AM05 gives LaPtAuIn (R3m) a volume per atom of 22.4 A^3/atom.
optB86b-vdW gives ScPdCuGe2 (I-4m2) (ε_biax = -2.4% in the (001) plane) a volume per atom of 16.2 A^3/atom.
MS-PBEl predicts that cubic Laves phase SrPd2 (Fd-3m) has a volume per atom of 20.4 A^3/atom. As measured, it has a volume of 19.77 Å³/atom (diffraction).
optB88-vdW predicts that ordered In0.6Ga0.4P0.8Sb0.2 (R3m) (ε_biax = +1.6% in the (0001) plane) has a volume per atom of 26.5 A^3/atom.
GGA-PBEsol predicts that Ba2PdCu (R3m) has a volume per atom of 34.9 A^3/atom.
GGA-PBEsol gives SnBi3 (Pmm2) a volume per atom of 31.7 A^3/atom.
GGA-PBEsol predicts that CSi4 (Imma) has a volume per atom of 16.3 A^3/atom.
rev-vdW-DF2 gives YZrB4 (P6/mmm) (1 + 1 superlattice) a volume per atom of 11.1 A^3/atom.
HSE06 predicts that monoclinic wolframite-type copper(II) tungstate (P2/c) (remark: not the ground state) has a volume per atom of 11.0 A^3/atom. Measurements on CuWO4 (P-1) find a volume of 11.02 Å³/atom (diffraction).
rMS-RPBEl predicts that ordered Al0.5Ga0.5SiO3 (P31m) has a volume per atom of 11.7 A^3/atom.
LDA gives PbHgS2 (P3m1) a volume per atom of 28.3 A^3/atom.
GGA-PBEsol gives HfCu3Se4 (P-43m) a volume per atom of 22.0 A^3/atom.